Task: estimate the PW91 result for Sn8S3Se5 in C2/m.
Answer: calculated E_gap 0.0 eV

Task: estimate the PBEsol result for AlGaCo in F-43m.
Answer: second-order elastic constant C44 48.22 GPa, Hill-averaged Poisson ratio 0.335, longitudinal acoustic velocity (polycrystalline average) 5.759 km s⁻¹, aggregate shear-wave velocity VS 2.868 km s⁻¹ and Debye temperature from elastic constants 390.7 K

Q: What does PBEsol give for InAl2N3 in P3m1 (-1% uniaxial strain along [1-100])?
A: The volume is 12 Å³/atom.

Q: What does PBEsol give for IrSi in P213?
A: The unit cell dimension a is 4.729 Å, the crystal density is 13.84 g/cm3, the average nearest-neighbor distance ⟨dNN⟩ is 2.468 Å, the shortest Si–neighbor distance in the first coordination shell is 2.468 Å and the largest Si–ligand distance in the first coordination shell is 2.934 Å.
Experiment gives IrSi (MnP type, Pnma) a density of 13.067 g/cm³ (X-ray density).

Q: What does PBEsol give for an isolated sheet of VHfSe4?
A: The calculated E_gap is 0.0 eV.

Q: What does AM05 give for Ta in Im-3m?
A: The second-order elastic constant C44 is 81.22 GPa, the Hill-averaged Poisson ratio is 0.343, the longitudinal acoustic velocity (polycrystalline average) is 4.277 km s⁻¹, the aggregate shear-wave velocity VS is 2.090 km s⁻¹ and the Debye temperature from elastic constants is 268.4 K.
In the lab, it shows a C44 of 82.6 GPa (single crystal), a Poisson's ratio of 0.35 (body-centered cubic), a longitudinal speed of sound of 4.15 km/s (ultrasonic), a transverse speed of sound of 2036 m/s (293 K) and a Debye temperature of 246 K (compiled low-temperature limit).

Q: What does r²SCAN give for Pd2CoFe in Fm-3m?
A: The volume is 14 Å³/atom.

Task: estimate the rev-vdW-DF2 result for Na3BN2 in P21/c (under biaxial strain of +1.6% in the (100) plane).
Answer: effective mass of electrons 0.45 m₀

Q: What does PBEsol give for InSb?
A: The arithmetic mean of the Voigt and Reuss shear moduli is 20.06 GPa, the modulus of elasticity (Hill average) is 52.12 GPa, the second-order elastic constant C11 is 61.08 GPa, the second-order elastic constant C12 is 34.41 GPa, the second-order elastic constant C44 is 26.37 GPa and the Hill-averaged Poisson ratio is 0.299.
When it is measured, the shear modulus is 22.1 GPa (isotropic average of measured elastic constants), the Young's modulus is 61.9 GPa (zincblende, isotropic polycrystal average), the C11 is 66.7 GPa (cubic, single crystal), the C12 is 36.7 GPa (ZnS type, single crystal, adiabatic), the C44 is 30.2 GPa (ZnS type, single crystal, adiabatic) and the Poisson's ratio is 0.27 (sphalerite).

Task: estimate the PBE result for In2Au3Pd3 in R-3m.
Answer: DOS near EF (about ±0.2 eV) 0.370 states/eV per atom

Q: What does PBEsol give for ZrPbO2Se in P4/mmm?
A: The volume is 19 Å³/atom.

Q: What does PBE give for SiSn in P63mc?
A: The arithmetic mean of the Voigt and Reuss shear moduli is 37.28 GPa, the modulus of elasticity (Hill average) is 91.02 GPa, the Hill-averaged Poisson ratio is 0.221, the Vickers hardness HV from an empirical formula is 5.629 GPa and the longitudinal acoustic velocity (polycrystalline average) is 4.904 km s⁻¹.

Task: estimate the r²SCAN result for cubic ZrBaO3 (relaxed from Pm-3m).
Answer: volume 15 Å³/atom
Experimentally, ZrBaO3 (Pm-3m) has a volume of 14.73 Å³/atom (diffraction).

Task: estimate the revPBE result for NbTa2P3 in P-6.
Answer: formation enthalpy -0.4 eV/atom

Task: estimate the PBE result for gamma-Fe2SiO4 (under biaxial strain of -3% in the (001) plane).
Answer: volume 10 Å³/atom
Experimentally, unstrained Fe2SiO4 (Fd-3m) has a volume of 9.98 Å³/atom (293 K, diffraction).

Task: estimate the GW (G₀W₀@PBE) result for h-BN (uniaxial [1-100] strain of -3%).
Answer: calculated E_gap 5.2 eV
As measured, unstrained BN (hexagonal, P63/mmc) has a band gap of 6.4 eV (approximate).